Computed values

Q: What does rVV10 give for C5H3I2N (Fmm2)?
A: The mean electron effective mass is 0.85 m_e.

Q: What does GGA-PBEsol give for PbSnSeTe (P4mm) (+3% uniaxial strain along [001]) (remark: doubtful)?
A: The energy relative to the unstrained cell is 5.427 meV/atom.

Task: estimate the HSE result for trigonal NaLiZnS2 (#156).
Answer: volume 18.4 Å³/atom

Task: estimate the HSE result for hexagonal lanthanum yttriate (#187) (+0.8% (0001) biaxial strain).
Answer: strain normal to the (0001) plane -0.217 %

Task: estimate the r²SCAN result for V6NiP (P3).
Answer: density 6.645 g/cm³, mean distance to the nearest neighbour 2.353 Å, lattice constant a 6.545 Å and lattice constant c 7.989 Å

Task: estimate the HSE result for trigonal TiSi3NbC5 (#156) (remark: doubtful: it includes the strain energy of another functional's geometry).
Answer: formation energy -0.14 eV/atom

Task: estimate the GFN1-xTB (tight binding) result for hexagonal germanium carbide (#194) (remark: doubtful: it relaxed to a cell whose proportions differ from the given one's by over 8%).
Answer: volume 19.2 Å³/atom

Q: What does HSE give for rhombohedral CaFe2BiO6 (#146) (spin-polarized, FM)?
A: The calculated band gap is 0.00 eV.

Task: estimate the GGA-PBEsol result for orthorhombic ordered ZnS0.25Se0.5Te0.25 (#25).
Answer: mean electron effective mass 0.10 m_e

Task: estimate the revPBE0 result for AuCl3 (P21/c) (+0.75% biaxial strain in the (001) plane).
Answer: calculated band gap 3.11 eV

Task: estimate the r²SCAN result for tetragonal Ti2FeNi9 (#123).
Answer: density 8.385 g/cm³, mean distance to the nearest neighbour 2.497 Å, lattice constant a 3.556 Å, lattice constant c 10.65 Å and mean distance from the Ti site to its 12 nearest neighbours 2.524 Å

Q: What does GGA-PBEsol give for L12 TiRh3 (+2.4% (110) biaxial strain) (remark: doubtful: the k-mesh, or the interpolation on it, may be too coarse)?
A: The density of states within about 0.2 eV of the Fermi level is 0.986 states/eV per atom.

Task: estimate the HSE result for rhombohedral GeAs2Te4 (#166) (under uniaxial strain of +2% in the [11-20] direction).
Answer: calculated smallest direct gap 0.403 eV

Q: What does EAM (force field) give for cubic TaCo2 (#227) (under 3 GPa)?
A: The volume is 12.8 Å³/atom.
As measured, TaCo2 (Fd-3m) at ambient pressure has a volume of 12.59 Å³/atom (diffraction).

Task: estimate the GGA-PBEsol result for rhombohedral PbHfS3 (#148) (+0.75% shear deformation between [11-20] and [0001]).
Answer: calculated smallest direct gap 1.642 eV

Q: What does r²SCAN+rVV10 give for HfZr3Se6Te2 (P3m1) (at 4.5 GPa)?
A: The lattice constant a is 3.740 Å, the lattice constant c is 24.05 Å, the density is 6.732 g/cm³ and the mean distance to the nearest neighbour is 2.690 Å.